First-principles data

[DFT-PBEsol] VTiO4 (P21/c): average volume per atom = 10.0 A^3/atom
[MACE-MPA-0 (machine-learned potential)] InLiAsCl (R3m): compression modulus = 27 GPa
[AM05] ordered ZnSe0.5Te0.5 (R3m): enthalpy of formation = -0.51 eV/atom
[DFT-PBEsol] V3Ga3N8 (P-6), under uniaxial strain of +1.6% in the [11-20] direction, other dimensions fixed: strain-induced change in total energy = 2.173 meV per atom, tension-positive uniaxial stress = 3.362 GPa, DOS near EF (about ±0.4 eV) = 0.153 states/eV per atom
[MACE-MPA-0 (machine-learned potential)] ordered FeHf0.5Ti0.5O3 (R3): average volume per atom = 11.6 A^3/atom
[PET-OMAD-S+D3(BJ) (machine-learned potential)] tetradymite-type Sb2SeTe2 (R-3m): average volume per atom = 28.0 A^3/atom; vs expt.: volume 30.32 Å³/atom (302 K, diffraction)
[DFT-PBE] GeTeO4 (Cmmm): enthalpy of formation = -1.09 eV/atom
[DFT-PBEsol] Fe3Mn2 (Fmmm), -2.4% uniaxial deformation along [010]: DOS near EF (about ±0.2 eV) = 1.307 states/eV per atom, spin polarization near the Fermi level = 43.42 %, largest on-site spin moment = 2.200 μB, strain-induced change in total energy = 4.573 meV per atom, tension-positive uniaxial stress = -5.607 GPa
[DFT-PBEsol] ZrSc2SrO6 (I-42m): enthalpy of formation = -3.30 eV/atom
[DFT-r2SCAN] CeHf3Si4 (Pm), +1% uniaxial strain along [100]: d_max from Ce to its first coordination shell = 3.069 Å, avg. transverse strain εT = -0.249 %
[SevenNet-l3i5 (machine-learned potential)] CO2 (P3221): average volume per atom = 7.6 A^3/atom; vs expt.: CO2 (Pa-3): volume 14.82 Å³/atom (150 K, diffraction)
[DFT-PBEsol] tetragonal lead titanate, +1% biaxial strain parallel to (110): directionally averaged hole effective mass (harmonic mean) = 0.494 m0, strain-induced change in total energy = 1.422 meV per atom, average in-plane stress (tensile positive) = 1.845 GPa
[r2SCAN+D3(BJ)] rutile titanium dioxide (P42/mnm), +1% equibiaxial strain in (001), other strain components zero: calculated band gap = 2.22 eV; vs expt.: unstrained TiO2 (rutile, P42/mnm): band gap 3.0 eV
[DFT-PBEsol] ordered Mg0.4Cd0.2Zn0.4O (R3m), +1.5% uniaxial deformation along [0001]: electron band mass = 0.19 m0
[MACE-MPA-0+D3(BJ) (machine-learned potential)] GaScMgO4 (R3m), -0.5% uniaxial deformation along [0001]: average volume per atom = 11.3 A^3/atom
[PBE+D3(BJ)] SnSSe (Cm), +1% uniaxial strain along [010]: electron band mass = 0.32 m0
[r2SCAN+D3(BJ)] LiAgIn2Se4 (I-4): directionally averaged hole effective mass (harmonic mean) = 0.414 m0
[PET-OMat-S (machine-learned potential)] MoZrHf2O8 (Pmm2): shear modulus (VRH average) = 88.68 GPa, E_VRH = 227.5 GPa, VRH Poisson's ratio = 0.283, longitudinal sound velocity vl (polycrystalline) = 5.897 km/s, vt (polycrystal) = 3.245 km/s, Debye temperature from elastic constants = 483.5 K
[DFT (LDA)] GeSb2S4 (I-4m2): average volume per atom = 22.1 A^3/atom
[SevenNet-0 (machine-learned potential)] cadmium titanate (Pnma): average volume per atom = 11.4 A^3/atom; vs expt.: CdTiO3 (Pna21): volume 11.03 Å³/atom (diffraction)
[MEAM (force field)] B2 titanium aluminide: total energy with respect to the P3m1 structure = -138.0 meV per atom
[DFT-r2SCAN] V2CuCdO7 (C2): largest on-site spin moment = 0.680 μB
[DFT-PBE] BiLi6CsO6 (R-3m): ρ = 4.922 g/cc, mean NN distance = 2.093 Å, a-axis lattice constant = 8.644 Å, unit-cell parameter c = 7.500 Å, mean distance d_avg of the 24 nearest atoms from the Cs site = 3.136 Å
[DFT-PBE] PtIrSi2 (P21/m), -1.5% biaxial strain parallel to (001): DOS near EF (about ±0.2 eV) = 0.133 states/eV per atom, strain-induced change in total energy = 7.818 meV per atom, average in-plane stress (tensile positive) = -5.677 GPa